Within r2SCAN+rVV10 and r2SCAN, Bi₂Te₃ (R3m, no. 160) is found to have a second-order elastic constant C11 of 58.2 GPa, a second-order elastic constant C12 of 21.5 GPa, a second-order elastic constant C13 of 17.1 GPa, a second-order elastic constant C33 of 36.2 GPa, a second-order elastic constant C44 of 14.8 GPa and a second-order elastic constant C14 of 3.3 GPa.

Within r2SCAN meta-GGA, the In(3d) photoemission peak of wolframite InNbO₄ (reference: indium, in space group 139) is found to have a binding energy relative to the valence band maximum of 442.35 eV, a core-level shift of -1.55 eV, an initial-state CLS of -3.15 eV and a final-state screening contribution to the chemical shift of 1.60 eV.

AuBaLaSe₂Te (Cmcm, no. 63) was studied in r2SCAN+rVV10 (remark: has imaginary modes), where its most negative phonon frequency equals -23 cm⁻¹, its high-frequency edge of the phonon DOS equals 181 cm⁻¹ and its highest zone-centre LO frequency equals 181 cm⁻¹.

CaP₂Rh₂ (I4/mmm, no. 139) was studied in r2SCAN meta-GGA, where its electron–phonon mass-enhancement parameter λ equals 0.57, its relative contribution of the three lowest phonon branches to λ equals 23 %, its Tc equals 3.2 K, its anisotropic superconducting transition temperature equals 3.3 K, its superconducting transition temperature from the McMillan formula equals 3.7 K and its superconducting transition temperature from the Allen–Dynes formula equals 3.7 K.

Conduction electrons in ordered Mg₀.₇₅Cd₀.₂₅Te (P4̄3m, no. 215) was studied in r2SCAN with spin–orbit coupling, where its Seebeck coefficient S at T = 600 K and doping concentration 1e+18 cm⁻³ equals -386 μV K⁻¹, its Seebeck coefficient S at T = 600 K and doping concentration 1e+19 cm⁻³ equals -203 μV K⁻¹ and its Seebeck coefficient S at T = 600 K and doping concentration 1e+20 cm⁻³ equals -89 μV K⁻¹.

Within r2SCAN and r2SCAN+rVV10, W3MoSe8 (P-6m2) is found to have a static dielectric constant κ of 12.

Holes in Mg3WN3 (Cmcm) was studied in r2SCAN with spin–orbit coupling (remark: The undoped crystal's own electrons and holes change the coefficient by 10 μV/K or more up to 10²⁰ per cm³ at 300 K, up to 10²⁰ at 600 K and up to 10²¹ at 900 K, and the second set's often at heavier doping and lower temperature too. Those values, of which some even have their sign reversed, hang on the overlap, and on giving electrons and holes the same relaxation time. r2SCAN can close a real gap), where its Seebeck coefficient S at room temperature and doping concentration 1e+18 cm⁻³ equals 2 μV K⁻¹, its Seebeck coefficient S at room temperature and doping concentration 1e+19 cm⁻³ equals 2 μV K⁻¹, its Seebeck coefficient S at room temperature and doping concentration 1e+20 cm⁻³ equals 0 μV K⁻¹ and its Seebeck coefficient S at room temperature and doping concentration 1e+21 cm⁻³ equals -11 μV K⁻¹.

Within r2SCAN meta-GGA, B₆ClK₃O₁₀ (R3m, no. 160) is found to have a volume of 13 Å³ per atom. Experimentally, it has a volume of 12.99 Å³/atom (296 K, diffraction).